Pd4GeSi [P-6m2], at 2.5 GPa by GGA-PBEsol => density of states within about 0.2 eV of the Fermi energy 0.473 states/eV per atom
trigonal tellurium [P3121, trigonal], -1% biaxial strain in the (0001) plane by r²SCAN => harmonic average of the effective mass of holes over crystal directions 0.208 m0, E_strain 0.382 meV atom⁻¹, half-trace of the in-plane stress tensor (compression negative) -0.170 GPa; vs experiment: unstrained Te (P3121): hole mass 0.19 m_e
Sn3Se4Te2 [P-3m1, trigonal], -1% biaxial strain in the (0001) plane by PBE+D3(BJ) => a-axis lattice constant 3.864 Å, c 18.61 Å, density 6.400 g/cm³, mean distance to the closest neighbouring atom 2.800 Å, distance from tin to the closest atom in its first coordination shell 2.734 Å, largest Sn–ligand distance in the first coordination shell 2.921 Å
Ni2AlAs [Pmc21, orthorhombic], -2% biaxial strain in the (010) plane by GGA-PBE => largest Al–ligand distance in the first coordination shell 2.534 Å, out-of-plane strain ε⊥ for the (010) orientation 2.753 %
In3GaSe4 [P3m1, trigonal] by PET-OMAD-S+D3(BJ) (machine-learned potential) => isotropic shear modulus μ (Hill approximation) 15.57 GPa, E_VRH 40.80 GPa, C11 72.41 GPa, C12 28.21 GPa, C13 17.37 GPa, C33 56.97 GPa
Mg4S2SeTe [R3m, rhombohedral] by PET-OMAD-S (machine-learned potential) => average volume per atom 25.9 Å³/atom
La2ScAlO6 [P4/mmm], at 10 GPa by GGA-PBEsol => effective mass of electrons 0.53 m0
Fe3NiSi [P213, cubic] by GGA-PBE => a-axis lattice constant 6.100 Å
Pt2S3Se [P3m1, trigonal] by HSE06@PBE => computed lowest direct band-gap energy E_dir 1.372 eV
CsMnAs2Te7 [C2, monoclinic] by GGA-PBE => formation energy from the elements -0.15 eV atom⁻¹
tetragonal magnesium dihydride, at 16 GPa by GGA-PBE => a-axis lattice constant 4.129 Å, c 2.891 Å, density 1.774 g/cm³, mean distance to the closest neighbouring atom 1.785 Å, distance from magnesium to the closest atom in its first coordination shell 1.785 Å, largest Mg–ligand distance in the first coordination shell 1.838 Å; vs experiment: MgH2 (P42/mnm) at ambient pressure: density 1.4 g/cm³; MgH2 (rutile, P42/mnm) at ambient pressure: a = 4.517, c = 3.021 Å (298 K)
CdNi2Cl6, sheet by PET-OMat-S (machine-learned potential) => formation energy from the elements -0.95 eV atom⁻¹
GeO2 [P41212], at 6 GPa by PET-OMAD-S (machine-learned potential) => average volume per atom 11.9 Å³/atom; vs experiment: GeO2 (P42/mnm) at ambient pressure: volume 9.21 Å³/atom (diffraction)
wurtzite aluminium nitride by DFT-LDA (remark: without LO-TO splitting) => highest optical phonon frequency at Γ 732 cm-1; vs experiment: AlN (F-43m): highest zone-centre phonon 646 cm⁻¹ (film, infrared spectroscopic ellipsometry)
PbZnSeTe [R3m, rhombohedral] by GGA-PBEsol => average volume per atom 25.4 Å³/atom
Ta2NbSi6 [C222], +2.4% biaxial strain in the (001) plane, other dimensions held by GGA-PBEsol => computed band gap 0.00 eV